Computed values

Sr₂ZnTeO₆ (Fm3̄m) was studied in PBEsol+U, where its bulk modulus equals 140 GPa.
Ga₂AlP₂As (P3m1) was studied in PET-MAD-S 1.6 (machine-learned potential), where its bulk modulus equals 74 GPa.
Within DFT-PBEsol, W₂MoN₃ (P6̄m2) is found to have a bulk modulus of 388 GPa.
Cd2Al5 (I4/mmm) was studied in DFT-PBEsol, where its bulk modulus equals 72 GPa.
ordered Ba₀.₅Sr₀.₅Zr₀.₅Ti₀.₅O₃ (Pmmm) was studied in SevenNet-0 (machine-learned potential), where its bulk modulus equals 160 GPa.
Na₃Ba₃Bi₂P (P6̄) was studied in SevenNet-l3i5 (machine-learned potential), where its bulk modulus equals 29 GPa.
Within PET-OMAD-S (machine-learned potential), TeSe (P4/mmm) is found to have a bulk modulus of 65 GPa.
CoNiGeSi (P2₁/m) was studied in SevenNet-l3i5 (machine-learned potential), where its bulk modulus equals 168 GPa.
InAlO3 (R32) was studied in DFT-PBEsol, where its bulk modulus equals 201 GPa.
Fe₃Co₂Al (P4/mmm) was studied in MACE-MPA-0 (machine-learned potential), where its bulk modulus equals 165 GPa.
Within PBE+D3(BJ), InGaS2 (R3m) is found to have a bulk modulus of 32 GPa.
Experimentally, C (Fd-3m) has a bulk modulus of 443 GPa (diamond). Within AM05, diamond (C) is found to have a bulk modulus of 452 GPa.
Within PET-OMat-S (machine-learned potential), Co₂NiFe (P4/mmm) is found to have a bulk modulus of 173 GPa.
ordered In₀.₅Al₀.₅As₀.₃₇₅P₀.₁₂₅Sb₀.₅ (R3m) was studied in SevenNet-l3i5+D3(BJ) (machine-learned potential), where its bulk modulus equals 56 GPa.
Ta₂NbRu₃ (P4/mmm) was studied in DFT-PBEsol, where its bulk modulus equals 248 GPa.
Within MACE-MPA-0 (machine-learned potential), HfNb₂MnP₂ (Pmn2₁) is found to have a bulk modulus of 157 GPa.
Within MACE-MPA-0 (machine-learned potential), ordered InAl₀.₅Ga₀.₅O₃ (R3) is found to have a bulk modulus of 168 GPa.
NiAgAl2 (R-3m) was studied in EAM (force field) (remark: doubtful: it relaxed to a cell whose proportions differ from the given one's by over 8%), where its bulk modulus equals 104 GPa.
HfZr3 (P-6m2) was studied in DFT-PBEsol, where its bulk modulus equals 102 GPa.
Ru₃IrO₈ (P2/m) was studied in MACE-MPA-0 (machine-learned potential), where its bulk modulus equals 238 GPa.
Within PET-OMat-S (machine-learned potential), Ca₃Ag₂AuPSb₂ (Pm) is found to have a bulk modulus of 55 GPa.
Within PET-MAD-S 1.6+D3(BJ) (machine-learned potential), ordered Cd₀.₇₅Zn₀.₂₅Te₀.₇₅S₀.₂₅ (R3m) is found to have a bulk modulus of 46 GPa.
Ti₂Co₂NiSi₄ (P3m1) was studied in SevenNet-l3i5 (machine-learned potential), where its bulk modulus equals 145 GPa.
Within DFT-PBE, W2MoSi6 (C2/m) is found to have a bulk modulus of 214 GPa.
Within MACE-MPA-0 (machine-learned potential), ordered Sn₀.₅Si₀.₅O₂ (Cmmm) is found to have a bulk modulus of 227 GPa.
Ti₄Pt₄SnPb₃ (P4̄3m) was studied in MACE-MPA-0 (machine-learned potential), where its bulk modulus equals 118 GPa.
Within DFT-PBEsol, ordered In₀.₂₅Ga₀.₂₅Al₀.₅Sb (I4̄2m) is found to have a bulk modulus of 51 GPa.
Within DFT-PBE, Li₃Ag₃Sn₂ (Pmmm) is found to have a bulk modulus of 48 GPa.
In experiments on ScN (Fm-3m), the bulk modulus is 221 GPa (powder, synchrotron XRD in a diamond anvil cell to 53.9 GPa). Within DFT-PBE, rock-salt ScN is found to have a bulk modulus of 193 GPa.
Within PET-MAD-S 1.6 (machine-learned potential), In4Al2P3Sb3 (Cm) is found to have a bulk modulus of 55 GPa.
ReWMo₂P₄As₄ (P1) was studied in MACE-MPA-0 (machine-learned potential), where its bulk modulus equals 158 GPa.
Within SevenNet-0 (machine-learned potential), TaNbN2 (Imm2) is found to have a bulk modulus of 329 GPa.